| Compound | Symmetry | System | Theory | Remark | Result | expt. |
|---|---|---|---|---|---|---|
| rock-salt HfN | - | - | PET-OMAD-S (machine-learned potential) | - | bulk elastic modulus 264 GPa | bulk modulus 306 GPa (rock salt) |
| HfSnSSe3 | - | sheet, +3% biaxial strain in its plane | DFT-HSE06 | - | calculated lowest direct bandgap 1.362 eV | - |
| monoclinic CoNi3Ge2Si2 | Pm, No. 6 | +1.5% biaxial strain in the (001) plane | PET-OMat-S (machine-learned potential) | - | strain energy 4.008 meV atom⁻¹; average in-plane stress (tensile positive) 3.234 GPa | - |
| LiGaS2 | R-3m | - | DFT-PBE | - | Debye temperature (elastic) 427.0 K | - |
| hexagonal V3Al9Sn | P63/mmc, No. 194 | - | DFT-PBE | - | largest on-site spin moment 0.000 μ_B | - |
| HfMoO5 | Pm | +3% uniaxial strain along [100] | DFT-PBE | - | calculated energy gap 0.88 eV | - |
| α-LiAlO2 | - | +2.4% uniaxial strain along [1-100] | CHGNet 0.3.0+D3(BJ) (machine-learned potential) | - | mean atomic volume 8.1 Å3/atom | unstrained LiAlO2 (P41212): volume 10.52 Å³/atom (diffraction) |
| trigonal Na2GaAlO4 | P-3m1, No. 164 | - | SevenNet-l3i5 (machine-learned potential) | - | mean atomic volume 12.1 Å3/atom | - |
| rhombohedral Na3AsSe3 | R3c, No. 161 | on the lattice of Ag3AsSe3 | DFT-PBEsol | - | electron effective mass 0.91 m₀ | - |
| tetragonal CeRhIn5 | P4/mmm, No. 123 | - | DFT-PBEsol | - | magnetic moment per atom 0.11 Bohr magnetons per atom | - |
| Ca2MgOsO6 | Fm-3m | - | DFT-PBEsol | - | mass per unit volume 5.588 g cm⁻³; avg. NN distance rNN 2.076 angstrom; unit-cell edge length a 7.744 angstrom; average distance from the Ca site to its 12 nearest neighbors 2.738 angstrom | - |
| cubic GdYAl4 | F-43m, No. 216 | - | DFT-PBE | - | D(E) averaged from about 0.2 eV below to about 0.2 eV above EF 0.559 states/eV per atom; near-EF spin polarization -23.52 %; largest on-site spin moment 6.921 μ_B | - |
| spinel ZnIn2O4 | Fd-3m, No. 227 | - | r2SCAN+D4 | without LO-TO splitting | highest Γ-point phonon frequency 602 cm^-1 | - |
| orthorhombic Li2MnF4 | Cmmm, No. 65 | +1% biaxial strain in the (001) plane | PBE+U | - | largest on-site spin moment 4.688 μ_B | - |
| As2Te3 | - | sheet, +1.2% biaxial strain in its plane | DFT-r2SCAN | - | electron effective mass 0.12 m₀ | - |
| tetragonal InAlP2 | P-4m2, No. 115 | -1.5% biaxial strain in the (001) plane | DFT-PBEsol | - | lowest Γ-point phonon frequency excluding acoustic modes (imaginary reported as negative) 92.53 cm^-1; mean electronic dielectric constant ε∞ 9.493 | - |
| trigonal Cd3S2Se | P-3m1, No. 164 | - | r2SCAN+rVV10 | - | calculated energy gap 0.25 eV | - |
| GeSe2 | - | two-dimensional crystal, +0.8% biaxial strain in its plane | DFT-PBE | - | strain energy 0.347 meV atom⁻¹; mean in-plane stress (σxx + σyy)/2 (negative in compression) 0.564 N/m | - |
| Sc2InAl2N5 | I4/mmm | +1% uniaxial strain along [001] | DFT-PBEsol | - | average lateral strain -0.254 % | - |
| trigonal MoSSe | P3m1, No. 156 | - | GFN1-xTB (tight binding) | doubtful: it relaxed to a cell whose proportions differ from the given one's by over 8% | calculated energy gap 0.48 eV | MoSSe (P3m1): optical gap 1.68 eV (film, 1 layer, photoluminescence) |
| rhombohedral CuBiF4 | R-3m, No. 166 | - | DFT-PBE | doubtful | hole effective mass (harmonic mean over directions) 7.153 m₀ | - |
| FeS | P4/nmm | at 2 GPa | DFT-PBE | doubtful | D(E) averaged from about 0.2 eV below to about 0.2 eV above EF 0.542 states/eV per atom; ⟨vF⟩ 3.078 10⁵ m/s | - |
| orthorhombic BiTaO4 | Cmmm, No. 65 | - | DFT (LDA) | - | calculated lowest direct bandgap 1.739 eV | BiTaO4 (P-1): band gap 3.06 eV (powder, UV-vis diffuse reflectance) |
| TaMo2ReS8 | Pmm2 | -1.5% biaxial strain in the (010) plane | vdW-DF-C09 | - | D(E) averaged from about 0.4 eV below to about 0.4 eV above EF 0.390 states/eV per atom | - |
| rhombohedral Hf2ZrTiO8 | R3m, No. 160 | at 8 GPa | DFT-r2SCAN | - | mean atomic volume 10.2 Å3/atom | - |
| rhombohedral ScInN2 | R-3m, No. 166 | - | DFT-PBE | - | calculated lowest direct bandgap 1.518 eV | - |
| hexagonal AlS | P63mc, No. 186 | - | PBEsol+D3(BJ) | - | hole effective mass (harmonic mean over directions) 0.586 m₀ | - |
| VW2S3Se3 | - | sheet, on the lattice of NbW2S3Se3 | DFT-PBEsol | doubtful | E_vac − EF 5.51 eV | - |
| tetragonal Fe3Ni5Zn2 | P4/mmm, No. 123 | +0.75% biaxial strain in the (001) plane | DFT-PBE | - | D(E) averaged from about 0.2 eV below to about 0.2 eV above EF 0.612 states/eV per atom; near-EF spin polarization -40.55 %; largest on-site spin moment 2.697 μ_B; strain energy 0.664 meV atom⁻¹; average in-plane stress (tensile positive) 1.395 GPa | - |
| orthorhombic Ta2S5 | Pbam, No. 55 | - | RPBE | - | electron effective mass 0.43 m₀ | - |
| rhombohedral Ag2TaNbO6 | R3, No. 146 | +2.4% biaxial strain in the (11-20) plane, other dimensions held | DFT-PBEsol | - | calculated energy gap 1.93 eV | - |
| hexagonal V4ZnPbC2 | P-6m2, No. 187 | on the lattice of Ti4ZnPbC2 | DFT-PBE | - | D(E) averaged from about 0.2 eV below to about 0.2 eV above EF 0.844 states/eV per atom | - |